Calculated properties

- Te (P212121), (010) slab, t_film = 8.5 Å: HSE06 computed energy gap 0.73 eV; vs observed: bulk Te (P3121): band gap = 0.33 eV (0 K)
- Mo3S4Se4Ta (P1), substitutional As impurity at the Se site (site 3 of 4), 1/8 substitution: LDA (remark: doubtful: it includes the strain energy of another functional's geometry) ΔE_sub 1.48 eV
- Nb2Pd (I4/mcm), (101) slab, t_film = 6.0 Å: BEEF-vdW vacuum work function 4.40 eV
- AsLaORh (P4/nmm): r²SCAN a-axis lattice constant 4.112 Å, c-axis lattice parameter 8.626 Å; vs observed: a = 4.123 Å